Fe4N3 (iron nitride) in P-43m, cubic was studied in DFT-r2SCAN, where its cell volume per atom equals 10.8 Å3/atom.

Within r2SCAN+U, VMoO5 in P4/n is found to have a cell volume per atom of 13.4 Å3/atom. In the lab, VMoO5 (P4/n) shows a volume of 13.30 Å³/atom (diffraction).

Within r2SCAN+rVV10, RbTaSe3 in Cm (no spin) is found to have a cell volume per atom of 28.0 Å3/atom.

Ag6Cr2O9 in P-3m1 was studied in DFT-r2SCAN, where its cell volume per atom equals 14.5 Å3/atom.